First-principles data

Nb2TiVSe8 in C2/m (+0.75% biaxial strain in the (001) plane) was studied in PBEsol, where its mean atomic volume equals 20.6 A^3/atom. CdZnTe2 in P3m1 was studied in PBEsol, where its mean atomic volume equals 31.0 A^3/atom. KNbO3 in Amm2 was studied in revPBE, where its mean atomic volume equals 13.8 A^3/atom. Measurements on it find a volume of 12.94 Å³/atom (diffraction). Within PBE+D3(BJ), Mo₃ReSe₈ in Pmm2 is found to have a mean atomic volume of 19.6 A^3/atom. Within PBE, C15 CaAl2 in Fd-3m is found to have a mean atomic volume of 21.5 A^3/atom. As measured, CaAl2 (Fd-3m) has a volume of 21.49 Å³/atom (diffraction). Within PBE, MnMo in Pm3̄m is found to have a mean atomic volume of 13.5 A^3/atom. BaW₆O₁₈ in P6mm ((0001) plane strained biaxially by +1.5%) was studied in PET-MAD-S 1.6 (machine-learned potential), where its mean atomic volume equals 14.8 A^3/atom. ordered Ta₀.₅Nb₀.₅N in P3m1 was studied in PBEsol, where its mean atomic volume equals 12.8 A^3/atom.